First-principles data

Calculations on Ge1 Sn1 [P6₃/mmc, No. 194] with PET-OMat-S (machine-learned potential) yield a volume per atom of 25 Å3/atom.
Calculations on As2 Sb2 Se3 Te3 [Pm, No. 6] (-2.4% uniaxial strain along [100]) with PET-OMAD-S+D3(BJ) (machine-learned potential) yield a volume per atom of 26 Å3/atom.
Calculations on ilmenite LN with PET-OMAD-S (machine-learned potential) yield a volume per atom of 11 Å3/atom. When LiNbO3 (R-3) is measured, the volume is 11.26 Å³/atom (diffraction).
With DFT (LDA), we obtain for VBC [P-6m2] (-1.2% biaxial strain in the (11-20) plane) a volume per atom of 7 Å3/atom.
Calculations on Hf2 O6 Pb1 Sr1 [Fm3̄m, No. 225] with DFT-PBEsol yield a volume per atom of 14 Å3/atom.
With DFT-r2SCAN, we obtain for Cu1 La1 O4 Sr1 [I4mm, No. 107] (+1.5% biaxial strain in the (001) plane) a volume per atom of 13 Å3/atom.
Calculations on Si2 Sn1 [I4̄m2, No. 119] (-1.5% biaxial strain in the (001) plane) with PET-OMAD-S (machine-learned potential) yield a volume per atom of 24 Å3/atom.
With MACE-MPA-0+D3(BJ) (machine-learned potential), we obtain for SnGeO4 [Pmn21] (+1.5% uniaxial strain along [100]) a volume per atom of 11 Å3/atom.